{"formula": "monoclinic La2MgPdO6", "sg": "P2_1/c", "xc": "r2SCAN", "bulk modulus [GPa]": 153}
{"formula": "FeGa2Se4", "sg": "P-3m1", "xc": "r2SCAN+rVV10", "bulk modulus [GPa]": 38}
{"formula": "orthorhombic Al2GeS", "sg": "Pna2_1", "xc": "r2SCAN", "bulk modulus [GPa]": 69}
{"formula": "tetragonal Ag2CdGeS4", "sg": "I-4", "xc": "r2SCAN", "bulk modulus [GPa]": 60}
{"formula": "Hf2PdSb3", "sg": "P-4m2", "xc": "PBEsol", "bulk modulus [GPa]": 115}
{"formula": "double perovskite NiMnIn2O6", "xc": "r2SCAN+rVV10", "bulk modulus [GPa]": 205}
{"formula": "tetragonal CaMnC", "sg": "P4_2/nnm", "xc": "r2SCAN", "bulk modulus [GPa]": 71}
{"formula": "monoclinic SrCa3V4O12", "sg": "Pm", "xc": "r2SCAN+U+rVV10", "bulk modulus [GPa]": 187}
{"formula": "LiGe2Te3", "sg": "C2/m", "xc": "r2SCAN+rVV10", "bulk modulus [GPa]": 25}
{"formula": "CaCo3V4O12", "sg": "Im-3", "xc": "r2SCAN", "bulk modulus [GPa]": 221}
{"formula": "Hf6FeGa2", "sg": "P-62m", "xc": "r2SCAN", "bulk modulus [GPa]": 119}
{"formula": "tetragonal MgMnTiO4", "sg": "P4_322", "xc": "r2SCAN+U", "bulk modulus [GPa]": 156}
{"formula": "rhombohedral ZnAlSbTe", "sg": "R3m", "xc": "r2SCAN", "bulk modulus [GPa]": 52}
{"formula": "monoclinic NiRuSe4", "sg": "P2_1/c", "xc": "r2SCAN", "bulk modulus [GPa]": 106}
{"formula": "2H-copper aluminum dioxide", "xc": "r2SCAN+U+rVV10", "bulk modulus [GPa]": 189, "expt.": "CuAlO2 (R-3m): bulk modulus = 200 GPa (high-pressure X-ray diffraction)"}
{"formula": "monoclinic PrNdSb4", "sg": "C2/m", "xc": "LDA", "bulk modulus [GPa]": 68}